crystal	symmetry	case	method	remark	calculated band gap [eV]	lab value
LuZrGe	P4/nmm	-	r²SCAN	-	0.0	-
Y4AuZn	P4/mmm	-	HSE	-	0.0	-
WCu5	P-62m	using the WRu5 cell parameters	HSE	-	0.0	-
Ti2NbMg	P4/mmm	-	HSE	-	0.0	-
cubic cesium cadmium chloride	-	-	GGA-PBEsol	-	1.6	CsCdCl3 (P63/mmc): optical gap = 4.75 eV (optical absorption)
Zn2CdHgSe4	I-42m	-	DD-RSH-CAM	-	1.7	-
Cd2LaS3	P-3m1	-	LDA (VWN)	-	0.0	-
Ba3In2O6	I4/mmm	+4.5% shear, axes [110] and [001]	GGA-PBEsol	-	1.0	unstrained Ba3In2O6 (tetragonal, I4/mmm): band gap = 2.8 eV (powder)
AlB4N5	I-4	at 6 GPa	rSCAN	-	4.6	-
SnHfS2Se2	C2	-	TM	-	0.6	-
Mg3Cu3In	R-3m	using the Mg3Rh3In cell parameters	HISS	-	0.0	-
gallium vanadate (GaVO4)	P2/c	-	HSE	-	2.8	-
CdThF6	Fm-3m	-	r²SCAN	-	6.3	-
Ta2NbWRu2	Cmmm	-	GGA-PBEsol	-	0.0	-
Ba3CaN2O	P4/mmm	-	HSE	-	0.0	-
NaLi2AgHfS4	P-42m	-	HSE	-	3.7	-
BaAgAuTe2	Cmme	-	r²SCAN	-	0.9	-
K2CuF2Br2	C2/m	-	HISS	-	3.4	-
Li2LaScTe4	P2/m	-	mTASK	-	1.9	-
Fe5SiAs	P4/mmm	under biaxial strain of -2% in the (001) plane	DFT-LDA	-	0.0	-
CoCrN2	P63mc	on the lattice of CoMoN2	HSE	-	0.0	-
Cu2InScSe3S	P1	-	HSE12s	-	2.2	-
MgZn3S2Se2	R3m	+1% uniaxial strain along [0001]	M06-HF	-	7.7	-
AgCu2AsS4	Pmn21	-	GGA-PBEsol	doubtful: the gap is so narrow that the bands may be crossed or inverted	0.1	-